First-principles data

crystal; space group; method; mean atomic volume [Å³/atom]; experiment
Cs2AgBiCl6 double perovskite; Fm-3m; MACE-MPA-0 (machine-learned potential); 33.3; volume = 31.43 Å³/atom (293 K, diffraction)